DFT results

1. WMoSe4 (P-6m2), +3% biaxial strain in the (0001) plane, other dimensions held: PBE+D3(BJ) wavenumber of the lowest-lying optical phonon at the Brillouin zone centre (negative if imaginary) 24.61 1/cm
2. ordered Cd0.6Hg0.4Te (No. 160), at 1 GPa: DFT-PBE volume change -2.656 %
3. ordered Cd0.25Zn0.75Te (No. 215): Stillinger-Weber (force field) V/N 29.7 A^3/atom
4. ordered MoSe0.5Te1.5 (No. 156), uniaxial [0001] strain of +1.6%, laterally clamped: GW (G0W0 from PBEsol) calculated minimum direct energy gap 1.135 eV
5. FeCoW2O8 (No. 3): MACE-MPA-0 (machine-learned potential) G_VRH 48.41 GPa, Hill Young's modulus EH 129.7 GPa
6. ordered Rb0.5Li0.5F (No. 15), under uniaxial strain of +2% in the [100] direction: DFT-PBEsol strain-induced change in total energy 0.952 meV/atom, uniaxial tensile stress (negative in compression) 0.983 GPa
7. Ni2AsBr (No. 115): DFT-PBE ΔHf -0.01 eV/atom
8. AlCu (No. 221): PET-OMAD-S (machine-learned potential) V/N 12.9 A^3/atom; vs observed: AlCu (C2/m): volume 14.03 Å³/atom (diffraction)
9. NiSe (nickel monoselenide) (No. 129): rev-vdW-DF2 near-Fermi-level density of states (DOS, window half-width ≈ 0.2 eV) 1.155 states/eV per atom, average vF 2.953 10⁵ m/s
10. In2Hf2O7 (No. 12): DFT-PBE lattice constant a 6.798 Å, lattice constant b 9.231 Å, lattice constant c 5.530 Å, density 6.792 g cm⁻³, mean nearest-neighbour distance 2.001 Å, β (conventional cell) 100.2 °
11. ordered CdS0.25Se0.25Te0.5 (No. 160), under biaxial strain of +1.5% in the (0001) plane: DFT-PBE lattice constant a 4.554 Å, lattice constant c 43.47 Å, density 5.205 g cm⁻³, mean nearest-neighbour distance 2.713 Å, shortest Te–neighbor distance in the first coordination shell 2.828 Å, longest center-to-vertex distance in the Te coordination polyhedron 2.862 Å
12. HfTa2CN2 (No. 156): DFT-r2SCAN near-Fermi-level density of states (DOS, window half-width ≈ 0.2 eV) 0.363 states/eV per atom
13. Ga2AlP3 (No. 156): MACE-MPA-0 (machine-learned potential) V/N 20.9 A^3/atom
14. Nd3Tl (No. 221): LDA+U magnetic moment per atom 2.58 μ_B/atom
15. SnGe3 (P63mc): DFT-r2SCAN lattice constant a 4.172 Å, lattice constant c 13.70 Å, density 5.415 g cm⁻³, mean nearest-neighbour distance 2.505 Å, shortest Ge–neighbor distance in the first coordination shell 2.449 Å, longest center-to-vertex distance in the Ge coordination polyhedron 2.668 Å
16. α-GaPO4 (P3121), -2.4% biaxial strain in the (0001) plane: DFT-PBE out-of-plane strain normal to (0001) 1.192 %
17. ZrTa3C4 (No. 12), under biaxial strain of +0.5% in the (001) plane: DFT-r2SCAN lattice constant a 10.15 Å, lattice constant b 4.548 Å, lattice constant c 9.050 Å, density 12.16 g cm⁻³, mean nearest-neighbour distance 2.241 Å, shortest C–neighbor distance in the first coordination shell 2.220 Å
18. Ti2Mo4Co7 (R3m): MACE-MPA-0 (machine-learned potential) (remark: without LO-TO splitting) highest Γ-point phonon frequency 288 1/cm
19. Li2MgIn (No. 225): DFT-PBEsol V/N 18.5 A^3/atom
20. Hf2TiMoSi4 (No. 6), under biaxial strain of +1% in the (001) plane: WC near-Fermi-level density of states (DOS, window half-width ≈ 0.2 eV) 0.565 states/eV per atom
21. La2Cu2ZnSn (No. 7): DFT-r2SCAN near-Fermi-level density of states (DOS, window half-width ≈ 0.4 eV) 0.708 states/eV per atom
22. ScGaSb2 (R-3m): PET-MAD-S 1.6 (machine-learned potential) G_VRH 25.21 GPa, Hill Young's modulus EH 66.79 GPa, elastic modulus C11 88.84 GPa, elastic modulus C12 43.94 GPa, elastic modulus C13 52.10 GPa, elastic modulus C33 99.48 GPa
23. Ru2PtPdSi8 (No. 160), at 6 GPa: DFT-PBE (remark: doubtful: the average over energy may be far from the value at the Fermi level itself, and can even change the other way) near-Fermi-level density of states (DOS, window half-width ≈ 0.4 eV) 0.335 states/eV per atom
24. ordered Sn0.5Ge0.5O2 (No. 31): DFT-PBE longest center-to-vertex distance in the Ge coordination polyhedron 1.982 Å